Computed values

1. Mg4PbS3Se2 (space group Imm2, orthorhombic), cell parameters taken from PbCd4S3Se2: HSE06 mean distance to the nearest neighbour 2.604 Å, mean distance from the Mg site to its 4 nearest neighbours 2.587 Å
2. MgPb4SSe4 (space group I4/m, tetragonal): r2SCAN hole mass (harmonic mean over directions) 0.225 m_e
3. Pd5Ag2Se (space group I4mm), on the lattice of Pd5Ag2Te: HSE03+SOC density of states within about 0.2 eV of the Fermi level 0.334 states/eV per atom
4. NbW7 (space group P4/mmm, tetragonal), pressurized to 12 GPa: r2SCAN lattice constant a 4.447 Å, lattice constant c 6.279 Å, density 18.45 g/cm³, mean distance to the nearest neighbour 2.719 Å, shortest distance from W to its first shell of neighbours 2.716 Å, longest distance from W to its first shell of neighbours 2.728 Å
5. Ga3Zr2 (space group Cmcm, orthorhombic): PBEsol density of states within about 0.2 eV of the Fermi level 0.428 states/eV per atom
6. Sr3CoPtO6 (space group R-3c): HSE06 largest spin moment on one atom 2.688 μB
7. NiPd7 (space group Fm-3m, cubic), NSP calculation: r2SCAN density of states within about 0.4 eV of the Fermi level 1.866 states/eV per atom, energy relative to the ferromagnetic start 183.3 meV per Ni atom
8. Cu2SiSe3 (space group Cc): HSE06 onset of strong absorption (10 per μm) 2.048 eV, reflectance at 589 nm 31.37 %, refractive index at 589 nm 3.463, extinction coefficient at 589 nm 0.515, refractive index at 193 nm 2.336, extinction coefficient at 193 nm 1.518
9. Fe3CoN4 (space group P-43m), +1.5% biaxial strain in the (001) plane, other dimensions held: r2SCAN density of states within about 0.2 eV of the Fermi level 0.458 states/eV per atom, mean in-plane stress, positive in tension 8.835 GPa
10. beta-Li3PO4 (space group Pmn21), -1% uniaxial strain along [100]: mBEEF volume 9.4 Å³ per atom [lab value: unstrained Li3PO4 (Pmn21): volume 9.72 Å³/atom (diffraction)]
11. Ni3Pt3Ti2 (space group Pmmm, orthorhombic), -1% uniaxial strain parallel to [010]: r2SCAN (remark: doubtful: the average over energy may be far from the value at the Fermi level itself, and can even change the other way) density of states within about 0.2 eV of the Fermi level 0.298 states/eV per atom
12. CdHg2S2Se (space group R3m, rhombohedral): r2SCAN shear modulus (Hill average) 14.60 GPa, Young's modulus (Hill average) 40.28 GPa, elastic constant C11 77.56 GPa, elastic constant C12 48.27 GPa, elastic constant C13 40.08 GPa, elastic constant C33 87.55 GPa